DFT results

Compound, Space group, Case, expt., Theory, Remark, Result
S5Sc6Se, "C2/m, monoclinic", -, -, SG4, -, average DOS within approximately ±0.4 eV of the Fermi level 0.521 states/eV per atom
AsO8VY2(100), "I-4m2, tetragonal", 10.6 Å film, -, HSE06 hybrid DFT, -, calculated lowest direct bandgap 4.968 eV
AgAl3Ni2, "P4/mmm, tetragonal", -, -, DFT (PBEsol), -, lowest ω_opt(Γ) (< 0 if imaginary) 80.17 1/cm
TiCoNi2Al2, Cmmm, -, -, optPBE-vdW, doubtful: it includes the strain energy of another functional's geometry, E_form -0.57 eV per atom
fcc rhodium metal, -, -, -, AM05, -, average DOS within approximately ±0.4 eV of the Fermi level 1.438 states/eV per atom
Ge5Si(001), "C2/m, monoclinic", "10.2 Å film, hydrogen-capped", -, HSEsol, -, E_vac − E_VBM 5.05 eV
Cu3Ir(11-20), "R-3m, rhombohedral", 6.5 Å film, -, r2SCAN meta-GGA, -, average nearest-neighbor distance ⟨d_NN⟩ 2.467 Å; extent of the slab's atomic coordinates along the surface normal 5.092 Å; min. internuclear distance 2.409 Å
Co5PdPt2, "Pmm2, orthorhombic", -, -, DFT (PBEsol), -, average DOS within approximately ±0.4 eV of the Fermi level 1.131 states/eV per atom; spin polarisation of the electronic states near the Fermi level -52.81 %; largest atomic spin magnetic moment 1.817 μ_B
neptunium triiodide, "Cmcm, orthorhombic", "2D sheet, 2 layers", -, r²SCAN+D3(BJ), -, E_vac − E_VBM 5.50 eV
Bi2O4Sr, "C2/m, monoclinic", -, -, ωB97X, -, calculated maximum gap around the Fermi energy 8.566 eV; calculated gap between the highest occupied and lowest unoccupied levels 8.566 eV
arsenic dioxide, "Pnma, orthorhombic", -, volume = 13.63 Å³/atom (diffraction), HSE06+D3, -, mean atomic volume 14.0 A^3/atom
Al3MgPd4, "Im-3m, cubic", -, -, EAM (force field), -, "highest zone-center phonon frequency of the computed cell 349.0 1/cm; energy of mixing ΔE_mix (reference states: PdAl and PdMg, both in space group Pm-3m) -4.753 meV/atom"
MoNbO5, "P4/nmm, tetragonal", -, -, WC, -, average DOS within approximately ±0.4 eV of the Fermi level 0.300 states/eV per atom
fergusonite LaNbO4, C2/c, -, "band gap = 4.35 eV (monoclinic fergusonite, powder, UV-vis diffuse reflectance)", DSH, -, calculated maximum gap around the Fermi energy 6.269 eV; calculated gap between the highest occupied and lowest unoccupied levels 6.269 eV
Ag5AuMn2Pd3, "Cm, monoclinic", -, -, HSE06 hybrid DFT, doubtful: it includes the strain energy of another functional's geometry, "energy of mixing ΔE_mix (reference states: Mn2Pd3Au6 and Mn2Pd3Ag6, both in space group C2/m) -3.624 meV/atom"
Ca2CuPt3, "R-3m, rhombohedral", "Li_{Cu}, 1 in 4", -, r²SCAN+rVV10, -, average DOS within approximately ±0.4 eV of the Fermi level 0.452 states/eV per atom
SrNbO3, I4/mcm, "neutral O interstitial, 30-atom cell", -, HSE06 hybrid DFT, -, average DOS within approximately ±0.4 eV of the Fermi level 0.202 states/eV per atom
Ba2CaO6Ru, "Fm-3m, cubic", -, -, SevenNet-0 (machine-learned potential), not the ground state, mean atomic volume 15.1 A^3/atom
AuBaMgZn(11-20), "R3m, rhombohedral", 9.4 Å film, -, HSE06 hybrid DFT, -, vacuum work function 3.05 eV
CaCu3Ge4O12, Im-3, -, -, HSE06 hybrid DFT, -, magnetic moment per atom 0.15 Bohr magnetons per atom
CrRu5Si4, "P4/mmm, tetragonal", -, -, DFT (PBEsol), not the ground state, mean atomic volume 12.4 A^3/atom
RbK2OsO4, I-4m2, "(100) surface, 15.8 Å film", -, rMS-RPBEl, -, magnetic moment per atom 0.12 Bohr magnetons per atom
K3NO3, "I4cm, tetragonal", "Sr_{K} (6-fold site), 4.17% Sr", -, r2SCAN meta-GGA, -, lattice parameter a 7.136 Å; unit-cell edge length c 10.30 Å; average distance from the dopant site to its 6 nearest neighbors 2.592 Å; atomic volume change ΔΩ/Ω_0 -1.282 %
La2MgMnO6, "R-3, rhombohedral", "Cu_{Mg}, 1 in 4", -, HSE06 hybrid DFT, -, calculated gap between the highest occupied and lowest unoccupied levels 2.243 eV; total magnetic moment per cell 13 μ_B; largest atomic spin magnetic moment 2.926 μ_B
IrZn8, -, "thin film exposing the (100) face, about 8 Å thick ({110} on the underlying cubic axes)", -, HISS+SOC, -, average DOS within approximately ±0.2 eV of the Fermi level 0.261 states/eV per atom
AlAs3GaIn, "P3m1, trigonal", "Se_{As} (next to 1 Al and 3 Ga), 1 in 12", -, HSE06 hybrid DFT, -, calculated maximum gap around the Fermi energy 0.611 eV; calculated gap between the highest occupied and lowest unoccupied levels 0.000 eV
Cu4MgP2, "C2/m, monoclinic", -, -, r2SCAN meta-GGA, -, average DOS within approximately ±0.4 eV of the Fermi level 0.132 states/eV per atom
Na2P2Th(11-20), "P-3m1, trigonal", 10.9 Å film, -, HSE06 hybrid DFT, -, E_vac − E_VBM 4.08 eV
CGa2V6, -, "thin film exposing the (101) face, about 9 Å thick (on the ordered crystal's own axes)", -, HSE06 hybrid DFT, -, calculated E_gap 0.00 eV
Cu7LaO12, "Im-3, cubic", "Va_{Cu}⁰ (6-fold site), 40-atom cell", -, r²SCAN+D3(BJ), -, average DOS within approximately ±0.4 eV of the Fermi level 0.400 states/eV per atom
AlLa2Rh3, "R-3m, rhombohedral", "Rh_{La}⁰, 24-atom cell, from the pure elements", -, PET-OMAD-S (machine-learned potential), -, E_f 2.64 eV
Ag2Al4Cu, "R3m, rhombohedral", "In_{Al} (next to 3 Ag, 6 Al and 3 Cu), 1 in 16", -, SOGGA, doubtful: it includes the strain energy of another functional's geometry, substitution energy E_sub 0.50 eV